crystal; space group; system; experiment; functional; remark; theoretical direct band gap [eV]
Ga2AlP2As; Cm; -; -; r2SCAN; -; 2.014
SnGe2N4; P21/m; (010) surface, 4.8 Å film; -; PBE0@PBE; -; 1.409
CsKSnCl₆; #216; -; -; PBE0@PBE; -; 4.628
SiGe3; R3m; (11-20) surface, 4.0 Å film, hydrogen-capped; -; HSE06@PBE; -; 2.758
4H-tin(IV) sulfide; #186; free-standing 2D crystal, 3-layer stack; bulk SnS2 (CdI2 type, P-3m1): smallest direct gap = 2.88 eV (single crystal, forbidden direct transitions, optical absorption); HSE06@PBE; -; 2.365
CdHgSTe (112̄0); #160; film thickness 8.7 Å; -; HSE06; -; 1.704
diamond cubic silicon (110); -; 7.7 Å thick hydrogen-passivated film; bulk Si (Fd-3m): smallest direct gap = 3.4 eV (298 K, at Γ); HSE06@PBE; -; 1.858
InGaS₂; #186; -; -; HSE06@PBE; -; 1.776
zircon-type hafnium orthosilicate (110); -; film thickness 9.3 Å; -; PBE0@PBE; -; 7.060
Na4SnS4; P-421c; -; -; LDA; -; 1.939
ZrO2; Pca21; (010) surface, 5.1 Å film; bulk ZrO2 (monoclinic, P21/c): smallest direct gap = 5.3 eV (electron energy loss spectroscopy); HSE06@PBE; -; 5.089
BaSrO₂ (110); #123; film thickness 10.7 Å; -; revPBE; doubtful; 2.657
TiAsCl; P3m1; sheet, 2 layers; -; HSEsol; -; 1.250
Al₄P₃As (010); #8; film thickness 3.9 Å; -; PW91; -; 2.303
SnPtSe4; P2/m; sheet, 1 layer; -; PBEsol; -; 1.228
α-quartz germanium oxide (0001); #152; film thickness 13.3 Å; bulk GeO2 (hexagonal, quartz type, P3121): band gap = 6.6 eV; PBEsol+SOC; -; 3.620
α-MgCl2; R-3m; -; band gap = 9.2 eV; HSE06; -; 7.032
Ga₂SeS; #160; free-standing 2D crystal, 2-layer stack; -; PBEsol+D3(BJ); -; 1.639
Au2O3; Fdd2; (010) surface, 9.6 Å film; -; PBE; -; 0.268
PbCdTe₂; #160; free-standing 2D crystal, 3-layer stack; -; PBE+D3(BJ); -; 0.900
CdZnSeTe (112̄0); #160; film thickness 6.5 Å; -; HSE06@PBE; -; 2.310
WSeTe; #186; free-standing 2D crystal, 1L; -; PBE+rVV10L; -; 1.475
NaHS; -; (100) film, about 11 Å thick (on the ordered crystal's own axes), with Li for the outermost Na; -; HSE06@PBE; -; 4.215
GaAl4Sb5; R3m; -; Al0.8Ga0.2Sb (alloy, F-43m): band gap = 1.49 eV (300 K, cast ingot, p-type 8.6e17 to 2.8e18 cm-3, optical); HSEsol; -; 1.318
Hg₂SSe (010); #8; film thickness 4.3 Å; -; PBE; -; 1.630
MgZn₃S₄ (100); #31; film thickness 5.7 Å; Zn0.75Mg0.25S (alloy, P63mc): band gap = 3.95 eV (film, 300 K, optical transmission); PBE+D3(BJ); -; 3.309
GaAl2AsSb2; Imm2; -; -; r2SCAN+D3(BJ); -; 0.982
Pb₄GeSeTe₄ (112̄0); #160; film thickness 4.4 Å; -; PBEsol; -; 0.973
CdZn2S3; I-4m2; (100) surface, 7.9 Å film; -; PBE+U; -; 2.101
ScAlSb2; R3m; (11-20) surface, 8.9 Å film; -; HSE06; doubtful: the cells may differ in a second way, such as a distortion that only some of them made, so their differences needn't come from the stated change; 0.854
InAl₂P₃; -; slab model of the (010) surface, ~12 Å slab cut parallel to {110} of the cubic parent structure, with N occupying the outermost P sites; -; HSE06@PBE; -; 1.071
Y₂ScGaN₄; #160; -; -; PBEsol; -; 1.303